Calculated properties

crystal  symmetry  system  observed  theory  remark  volume per atom [Å³/atom]
HfTiW₂Mo₂  Imm2, #44  -2% (001) biaxial strain  -  SevenNet-l3i5 (machine-learned potential)  -  18
Ca3TiCAs2  P-6m2  at 2 GPa  -  DFT (PBE)  not the ground state  22
beta-Mg3As2  P-3m1  +2% biaxial strain in the (10-10) plane  unstrained Mg3As2 (Pn-3m): volume 22.70 Å³/atom (diffraction)  revTPSS  -  22
Cd3ZnSSe3  Pm  +1.6% biaxial strain in the (001) plane  -  PET-OMat-S (machine-learned potential)  -  28
Na₅Fe₂Cr₅O₁₂  C2, #5  -  -  PBE+U  -  11
MnTe  P63/mmc  -  MnTe (Fm-3m): volume 26.73 Å³/atom (diffraction)  CHGNet 0.3.0 (machine-learned potential)  -  23
rock-salt MgS  -  +2% (001) biaxial strain  unstrained MgS (Fm-3m): volume 17.61 Å³/atom (diffraction)  PET-OMAD-S (machine-learned potential)  -  18
B₂AsN  P4̄m2, #115  -  -  DFT (r2SCAN)  -  10
Li₂AgPb  F4̄3m, #216  -  volume 18.61 Å³/atom (diffraction)  rev-vdW-DF2  -  20
AuCu3-type Pd₃Mg  -  -  -  PET-OMAD-S (machine-learned potential)  -  15
Ti  Im3̄m, #229  pressurized to 10 GPa  Ti (Im-3m) at ambient pressure: volume 17.68 Å³/atom (298 K, diffraction)  DFT (LDA)  -  15
CuAu2Sb2  I4/mmm  -  -  DFT (PBEsol)  -  21